Computed values

formula	space group	system	lab value	functional	cell volume per atom [A^3/atom]
rhombohedral Sb	-	-	volume 29.99 Å³/atom (78 K, diffraction)	PBEsol	29.6
PdRb₂Cl₄	P4/mmm	-	-	PET-MAD-S 1.6 (machine-learned potential)	32.4
gamma-Bi₂Pt	-	-	Bi2Pt (Pa-3): volume 25.09 Å³/atom (diffraction)	PBE	27.1
CsCuO	Cmcm	-	volume 25.60 Å³/atom (diffraction)	LDA	23.5
TiAl₂PbO₆	I-42m	at 5 GPa	-	MACE-MPA-0 (machine-learned potential)	10.1
PbGaCu₆	Pmm2	-1% uniaxial strain along [100]	-	PBEsol	13.6
α-quartz SiO₂	-	-	volume 12.56 Å³/atom (diffraction)	PBE	12.6
RuMnO₃	R3c	+1% biaxial strain in the (0001) plane	-	CHGNet 0.3.0 (machine-learned potential)	11.1
Sc3YAlN5	R3m	-	-	PET-MAD-S 1.6 (machine-learned potential)	11.3
FeTe₂	P6₃/mmc	-	FeTe2 (Pnnm): volume 21.44 Å³/atom (diffraction)	LDA	23.0
In2PAs	P-4m2	+0.8% biaxial strain in the (110) plane	-	GFN1-xTB (tight binding)	27.4
InTlAs₂	P4/mmm	-	-	PBEsol	24.2
WVO₅	I4mm	-	-	r2SCAN	16.6
SnGe3O8	Immm	-	-	PBE	10.5
LuScO3	R3m	+3% uniaxial strain along [0001]	-	rev-vdW-DF2	13.4
AuSbSe₂	P4mm	-	-	PBE+D3(BJ)	24.2
RhPt2Te6	C2/m	-	-	PBE	25.4
TaScO₄	P-4m2	at 6 GPa	-	PET-OMat-S (machine-learned potential)	10.5
Ir	-	-	volume 14.15 Å³/atom (diffraction)	r2SCAN	14.3
CdZn4S3Se2	R3m	-	-	PBEsol	21.6
SnO	Cmc2₁	at 6 GPa	SnO (Cmc21) at ambient pressure: volume 19.88 Å³/atom (diffraction)	rev-vdW-DF2	15.5
Ni₃CoSi₈	C2/m	-	-	GFN1-xTB (tight binding)	14.5
Cu₆TaTi	Pmm2	-	-	AM05	12.5
Ir11Ni	P-6m2	at 2 GPa	-	PBE	14.2